{"formula": "BaPtIn6", "sg": "P4/mmm", "xc": "r2SCAN+rVV10", "bulk modulus [GPa]": 62}
{"formula": "orthorhombic perovskite yttrium indium oxide", "xc": "r²SCAN", "formation energy [eV per atom]": -2.82}
{"formula": "spinel Ni3O4(311) surface", "xc": "r²SCAN", "surface energy [J/m²]": 1.42}
{"formula": "Ca4AsCl5", "sg": "C2/m", "xc": "r2SCAN+U ΔSCF, scaled to measurement", "estimated energy of Ce³⁺'s lowest 4f-5d absorption [eV]": 2.55}
{"formula": "ZrSnTe4", "sg": "Cmc21", "case": "element: Sn", "xc": "r2SCAN, calibrated", "isomer shift of ¹¹⁹Sn [mm/s]": 2.51}
{"formula": "Mg3HgS4", "sg": "P-43m", "xc": "PBE0", "volume [Å³ per atom]": 23.4}
{"formula": "HfGeSe", "sg": "P4/nmm", "xc": "GGA-PBEsol", "surface energy of the lowest termination of the easiest face [J/m²]": 0.39, "work function of the lowest termination of the easiest face [eV]": 4.60}
{"formula": "La2TlIn", "sg": "P4/mmm", "case": "(110) surface", "xc": "r²SCAN", "work function [eV]": 3.03}
{"formula": "Cu2HgSnTe3Se", "sg": "Cm", "xc": "r2SCAN+rVV10", "volume [Å³ per atom]": 28.3}
{"formula": "Ag2HgGeTeS3", "sg": "Cm", "xc": "HSE", "theoretical least direct gap [eV]": 0.90, "theoretical band gap with spin-orbit coupling [eV]": 0.83, "density [g/cm³]": 5.84, "energy above competing phases [meV/atom]": 41}
{"formula": "ScNi3", "sg": "Pm-3m", "xc": "r²SCAN", "root-mean-square Fermi velocity [10⁵ m/s]": 3.23, "plasma frequency along a [eV]": 4.06, "plasma frequency along b [eV]": 4.06, "plasma frequency along c [eV]": 4.06}
{"formula": "BaTi2O5", "sg": "C2", "xc": "HSE", "theoretical band gap [eV]": 3.80, "experiment": "band gap = 3.4 eV (single crystal, optical absorption edge)"}